Computed values

Formula	Symmetry	Method	Result	experimental value
Hf2CO	R-3m	MACE-MPA-0 (machine-learned potential)	elastic constant C44 93.07 GPa; Poisson's ratio (Hill average) 0.280; longitudinal speed of sound in a polycrystal 5.241 km/s; transverse speed of sound in a polycrystal 2.899 km/s; elastic Debye temperature 417.8 K	-
AlB2	P6/mmm	PET-OMAD-S (machine-learned potential)	elastic constant C44 26.81 GPa; Poisson's ratio (Hill average) 0.262	-
L10 NiCu	-	PET-OMAD-S (machine-learned potential)	elastic constant C44 102.6 GPa; Poisson's ratio (Hill average) 0.341; longitudinal speed of sound in a polycrystal 5.445 km/s; transverse speed of sound in a polycrystal 2.672 km/s; elastic Debye temperature 404.7 K	-
InAl2N2As	I-4m2	PET-OMat-S (machine-learned potential)	elastic constant C44 71.70 GPa; Poisson's ratio (Hill average) 0.304; Vickers hardness (empirical estimate) 7.500 GPa; longitudinal speed of sound in a polycrystal 6.119 km/s; transverse speed of sound in a polycrystal 3.249 km/s; elastic Debye temperature 429.1 K	-
Ba2PI	R-3m	PET-OMat-S+D3(BJ) (machine-learned potential)	elastic constant C44 17.66 GPa; Poisson's ratio (Hill average) 0.272; longitudinal speed of sound in a polycrystal 3.199 km/s; transverse speed of sound in a polycrystal 1.792 km/s; elastic Debye temperature 174.1 K	-
Ga3P2As	I-4m2	PET-OMAD-S (machine-learned potential)	elastic constant C44 56.12 GPa; Poisson's ratio (Hill average) 0.256; Vickers hardness (empirical estimate) 6.436 GPa; longitudinal speed of sound in a polycrystal 5.332 km/s; transverse speed of sound in a polycrystal 3.053 km/s; elastic Debye temperature 366.4 K	-
MoAl2	P6/mmm	MACE-MPA-0 (machine-learned potential)	elastic constant C44 47.20 GPa; Poisson's ratio (Hill average) 0.344; longitudinal speed of sound in a polycrystal 6.518 km/s; transverse speed of sound in a polycrystal 3.175 km/s; elastic Debye temperature 430.4 K	-
chalcopyrite CGSe	-	DFT-PBEsol	elastic constant C44 42.13 GPa; Poisson's ratio (Hill average) 0.310; longitudinal speed of sound in a polycrystal 4.460 km/s; transverse speed of sound in a polycrystal 2.340 km/s; elastic Debye temperature 280.1 K	Debye temperature 275 K (chalcopyrite)
rock-salt RbI	Fm-3m	DFT (LDA)	elastic constant C44 2.65 GPa; Poisson's ratio (Hill average) 0.314; longitudinal speed of sound in a polycrystal 2.425 km/s; transverse speed of sound in a polycrystal 1.263 km/s; elastic Debye temperature 118.5 K	C44 2.78 GPa (on a single crystal), Poisson's ratio 0.304 (rock salt, 295 K, Hill average of measured single-crystal constants, ultrasonic pulse), longitudinal speed of sound 2.245 km/s (298 K), transverse speed of sound 1.179 km/s (NaCl structure, polycrystal, derived from elastic constants and density, VRH average), Debye temperature 108 K (from elastic constants, ultrasonic elastic constants at low temperature)
InTiAlP3	P3m1	PET-OMat-S (machine-learned potential)	elastic constant C44 16.19 GPa; Poisson's ratio (Hill average) 0.353; longitudinal speed of sound in a polycrystal 5.424 km/s; transverse speed of sound in a polycrystal 2.587 km/s; elastic Debye temperature 304.8 K	-
B2 YZn	Pm-3m	DFT-PBEsol	elastic constant C44 46.98 GPa; Drude plasma energy (mean over directions) 4.168 eV; resistivity times mean free path, ρλ (mean over directions) 10.04 10⁻¹⁶ Ω m²; Poisson's ratio (Hill average) 0.277; longitudinal speed of sound in a polycrystal 4.394 km/s; transverse speed of sound in a polycrystal 2.441 km/s	C44 47.3 GPa (single crystal, single-crystal measurement)
RbN2	I4/mmm	PBE+D3	elastic constant C44 3.77 GPa	-